Calculated properties

DFT-r2SCAN gives Mg4Be3S6Se (space group R3m) a formation energy of -1.34 eV/atom.
HSEsol gives a 2D sheet of indium(III) chloride (lattice fixed to that of InBr$_{3}$) a theoretical band gap of 4.71 eV.
DFT-r2SCAN gives HgTl$_{2}$PbBr$_{4}$ (space group C2/m, #12) a formation energy of -0.97 eV/atom.
DFT-r2SCAN gives MgCu4Sn (space group F-43m) (-1.5% uniaxial strain along [001]) a density of states within about 0.2 eV of the Fermi level of 0.140 states/eV per atom, an energy relative to the unstrained cell of 1.484 meV/atom and a uniaxial stress, positive in tension of -2.125 GPa.
PET-OMat-S (machine-learned potential) gives AgCo$_{3}$Al$_{4}$ (space group P4/mmm, #123) an elastic constant C44 of 81.15 GPa, a Poisson's ratio (Hill average) of 0.277, a longitudinal speed of sound in a polycrystal of 6.082 km/s, a transverse speed of sound in a polycrystal of 3.380 km/s and an elastic Debye temperature of 478.6 K.
DFT-r2SCAN gives Cr$_{2}$VNb$_{2}$N$_{5}$ (space group P1, #1) (P1-ordered) (remark: doubtful) a density of 6.968 g/cm³, a mean distance to the nearest neighbour of 2.059 Å, a lattice constant a of 5.223 Å, a lattice constant b of 6.041 Å and a lattice constant c of 6.824 Å.
TASK predicts that CsRb$_{3}$Pb$_{2}$Sb$_{4}$ (space group Amm2, #38) (lattice fixed to that of CsRb$_{3}$Pt$_{2}$Sb$_{4}$) (remark: doubtful) has a density of states within about 0.2 eV of the Fermi level of 0.717 states/eV per atom.
DFT-PBEsol predicts that Fe$_{5}$Al$_{3}$ (space group Cmmm, #65) (-0.75% axial strain in the [001] direction) has a density of states within about 0.2 eV of the Fermi level of 0.959 states/eV per atom, a spin polarisation near the Fermi level of -33.41 %, a largest spin moment on one atom of 2.000 μB, an energy relative to the unstrained cell of 0.628 meV/atom and a uniaxial stress, positive in tension of -2.449 GPa.
DFT-r2SCAN gives Zr3Mn2Pd (space group P4/mmm) a theoretical band gap of 0.00 eV.
PET-OMAD-S (machine-learned potential) predicts that TiSnSe (space group P4/nmm, #129) has a shear modulus (Hill average) of 46.50 GPa, a Young's modulus (Hill average) of 120.2 GPa, an elastic constant C11 of 157.6 GPa, an elastic constant C12 of 85.07 GPa, an elastic constant C13 of 46.96 GPa and an elastic constant C33 of 192.7 GPa.
DFT-PBEsol predicts that Hf$_{5}$Ir (space group C2/m, #12) has a volume of 19.9 Å³/atom.
DFT (LDA) predicts that TiTaFeRh (space group F$\bar{4}$3m, #216) has a density of states within about 0.2 eV of the Fermi level of 1.270 states/eV per atom, a mean Fermi velocity of 3.233 10⁵ m/s, a spin polarisation near the Fermi level of 15.26 % and a largest spin moment on one atom of 0.799 μB.
PET-OMat-S (machine-learned potential) gives FeIrNi$_{6}$ (space group P4/mmm, #123) an elastic constant C44 of 124.1 GPa, a Poisson's ratio (Hill average) of 0.302, a longitudinal speed of sound in a polycrystal of 5.365 km/s, a transverse speed of sound in a polycrystal of 2.856 km/s and an elastic Debye temperature of 420.8 K.
PET-OMAD-S (machine-learned potential) gives VMo$_{2}$NbS$_{8}$ (space group P2/m, #10) a lowest optical phonon at the zone centre (negative if imaginary) of 115.1 cm⁻¹.
DFT-PBEsol gives Ag$_{2}$GaBSe$_{4}$ (space group Ama2, #40) a lattice constant a of 8.084 Å, a lattice constant b of 8.155 Å, a lattice constant c of 10.57 Å, a density of 5.835 g/cm³ and a mean distance to the nearest neighbour of 2.239 Å.
DFT-PBEsol gives KIF (space group I4/mmm, #139) a formation energy of -1.86 eV/atom.
DFT-r2SCAN gives TiNbN (space group P4/nmm, #129) (lattice fixed to that of ZrNbN) an elastic constant C33 of 283.8 GPa, an elastic constant C44 of 69.23 GPa, a Poisson's ratio (Hill average) of 0.280, a longitudinal speed of sound in a polycrystal of 5.878 km/s, a transverse speed of sound in a polycrystal of 3.247 km/s and an elastic Debye temperature of 442.1 K.
DFT-PBEsol gives Sc2O (space group P-3m1) a density of states within about 0.2 eV of the Fermi level of 0.884 states/eV per atom, a mean Fermi velocity of 2.500 10⁵ m/s, a shear modulus (Hill average) of 45.69 GPa, a Young's modulus (Hill average) of 120.4 GPa, an elastic constant C11 of 224.7 GPa and an elastic constant C12 of 41.00 GPa.
DFT-r2SCAN gives gallium tantalate (space group P1, #1) an energy relative to the P2/c order of 42.67 meV/atom.
DFT-PBEsol gives KBa$_{2}$O$_{6}$Br (space group R$\bar{3}$, #148) (lattice fixed to that of KBa$_{2}$O$_{6}$I) a mean electron effective mass of 0.68 m_e.
r²SCAN+rVV10 predicts that AlGa5N5As (space group P3m1) (at 6 GPa) has a volume of 12.4 Å³/atom.
DFT-PBEsol gives TiMoGe$_{2}$Si$_{2}$ (space group F222, #22) a lowest optical phonon at the zone centre (negative if imaginary) of 120.8 cm⁻¹.
DFT-PBEsol predicts that CaZrN$_{2}$ (space group P4/nmm, #129) has a theoretical band gap of 1.42 eV.
PET-MAD-S 1.6 (machine-learned potential) predicts that Ag2Mo2O7 (space group P-1) (-2% biaxial strain in the (100) plane) has a volume of 13.3 Å³/atom. When unstrained Ag2Mo2O7 (P-1) is measured, the volume is 13.36 Å³/atom (diffraction).
HSE06+D3 predicts that dicyanogen (space group Pbca, #61) ((001) biaxial strain, ε = -1%) has a theoretical smallest direct gap of 6.280 eV.
DFT-PBEsol predicts that NbAu$_{2}$Co (space group P4/mmm, #123) has a volume of 15.5 Å³/atom.
MS-PBEl gives Ba$_{2}$SrTlO (space group P4/mmm, #123) a density of states within about 0.2 eV of the Fermi level of 0.738 states/eV per atom.
DFT-r2SCAN predicts that CrV3 (space group P4/nmm) has a density of states within about 0.2 eV of the Fermi level of 1.278 states/eV per atom.
DFT-r2SCAN gives Pb$_{2}$GeMgTe$_{4}$ (space group Cmmm, #65) a volume of 31.2 Å³/atom.
DFT-PBEsol gives CoGaAl2 (space group Cmcm) a formation energy of -0.32 eV/atom.
SevenNet-0 (machine-learned potential) predicts that NbRu$_{2}$Ni$_{3}$Al$_{4}$ (space group P4mm, #99) has a formation energy of -0.66 eV/atom.
DFT-r2SCAN predicts that HfTa$_{2}$VC$_{3}$ (space group R3m, #160) ((0001) biaxial strain, ε = -1%) has a theoretical band gap of 0.00 eV.